We ran GGA-PBEsol on monoclinic Cu1 Fe1 Ni1 Pd8 in Cm and found that its volume is 13.8 Å³ per atom.
When Ag5Au3Al6 in Amm2 is calculated with SevenNet-0 (machine-learned potential), the volume is 16.9 Å³ per atom.
When hexagonal Al3 Hf2 Ir1 in P6_3/mmc is calculated with GGA-PBEsol, the volume is 16.4 Å³ per atom.
As measured, Ba3 In2 O6 (I4/mmm) has a volume of 17.29 Å³/atom (diffraction). We ran GGA-PBEsol on tetragonal Ba3 In2 O6 in I4/mmm and found that its volume is 17.1 Å³ per atom.
We ran r2SCAN+D3(BJ) on monoclinic ordered Bi2S0.5TeSe1.5 in Cm and found that its volume is 30.4 Å³ per atom.
When orthorhombic Cd2 Se3 Zn1 in Imm2 is calculated with r2SCAN+D3(BJ)-ATM, the volume is 26.3 Å³ per atom.
When monoclinic Br1 H1 O1 Sr1 in C2/m is calculated with MACE-MPA-0+D3(BJ) (machine-learned potential), the volume is 20.6 Å³ per atom.
When orthorhombic Ba2 Cd1 Sb2 in Cmc2_1 is calculated with HSE, the volume is 38.4 Å³ per atom.